DFT results

According to LAK, Al substituting for Si (site 3 of 4) in TiPdNi2Si4 in Pm (12.5% Al) has a near-Fermi-level density of states (DOS, window half-width ≈ 0.4 eV) of 0.528 states/eV per atom.
At the DFT (r2SCAN) level, a neutral Y-on-Sc antisite defect (site 1 of 3) in YSc2N3 in P2/m (24-atom cell, from the pure elements) shows an E_f of 0.39 eV.
At the PET-OMat-S (machine-learned potential) level, a neutral P monovacancy (site 3 of 6) in In5AlP6 in P3m1 (36-atom cell, from the pure elements) shows an E_f of 3.29 eV.
According to DFT-PBE, Ga replacing Si in MoSi in P213 (12.5% Ga) (remark: doubtful: the average over energy may be far from the value at the Fermi level itself, and can even change the other way) has a near-Fermi-level density of states (DOS, window half-width ≈ 0.4 eV) of 0.652 states/eV per atom.
At the DFT (r2SCAN) level, the (010) surface of HfMoO5 in Cm (3.8 Å film) shows a conduction band minimum below the vacuum level of 4.25 eV.
According to vdW-DF-C09, HfGeZrTiO8 in Pm has a conduction-band effective mass of 0.80 m₀.
At the TPSS level, a neutral B vacancy in Na3BN2 in P21/c (24-atom cell, from the pure elements) (remark: doubtful: it includes the strain energy of another functional's geometry) shows an E_f of 4.92 eV.
According to DFT (r2SCAN), the (100) facet of YTiGe in P4/nmm (6.0 Å film) has an E_vac − EF of 3.71 eV.
According to PET-OMat-S (machine-learned potential), the (110) facet of Fe2PtCo in Pmmm (4.2 Å film) has a surface energy σ of 1.75 J/m2.
According to SevenNet-0 (machine-learned potential), SrPbTi2O6 in Fm-3m has a bulk modulus B of 166 GPa.
According to DFT-PBEsol, Li4Ga4Si3Ge in P-43m has a cell volume per atom of 17.0 Å^3/atom.
According to DFT-PBE, BaCaHf2O6 in I-42m has an enthalpy of formation of -3.29 eV/atom.
According to DFT-PBEsol, the (11-20) facet of Y2ScAlN4 in R3m (4.9 Å film) has a computed bandgap of 0.34 eV.
At the DFT-PBE level, the (11-20) surface of Ga2NP in P3m1 (3.5 Å film) shows an ionisation energy of 5.47 eV.
At the DFT (r2SCAN) level, a neutral Sn-on-Ge antisite defect in Sn2GeSiO8 in P2 (48-atom cell, from the pure elements) shows an E_f of 0.53 eV.
According to DFT-PBEsol, Fe replacing Mn in rutile manganese(II) fluoride (1 in 8) has a total spin moment per cell of 0.999 μ_B and a highest spin magnetic moment among all atomic sites of 4.515 μ_B.
At the DFT-PBEsol level, CeMn2Ge2 in I4/mmm (remark: doubtful) shows a near-Fermi-level density of states (DOS, window half-width ≈ 0.4 eV) of 1.478 states/eV per atom and a spin polarization near the Fermi level of -1.08 %.
According to r2SCAN+rVV10, the (110) facet of TiWNi2 in P4/mmm (3.7 Å film) (remark: doubtful: it includes the strain energy of another functional's geometry) has a surface energy σ of 2.59 J/m2.
According to DFT-PBE, TaNb5N6 in Pmm2 has a cell parameter a of 2.953 Å, a lattice constant b of 8.643 Å and a cell length c of 5.116 Å.
Experimentally, PdAs2 (Pa-3) has a volume of 17.87 Å³/atom (diffraction). At the DFT-PBE level, pyrite-type palladium diarsenide shows a cell volume per atom of 18.7 Å^3/atom.
At the DFT-PBE level, the neutral F interstitial in AlGa5As6 in Cm (36-atom cell, from the pure elements) shows an E_f of -2.09 eV.
According to DFT-PBE, Cl replacing O (next to 1 Lu and 3 Y) in Y2LuScO6 in P3m1 (1 in 18) has a cell parameter a of 3.569 Å, a cell length c of 13.01 Å, an avg. dopant–NN distance (4 neighbors) of 2.824 Å and a volume change per atom of 11.98 %.
At the DFT (r2SCAN) level, the (110) facet of B2 MgY (16.1 Å film) shows an E_vac − EF of 3.67 eV.
At the DFT-PBEsol level, NbVN2 in Pmm2 shows an enthalpy of formation of -1.32 eV/atom.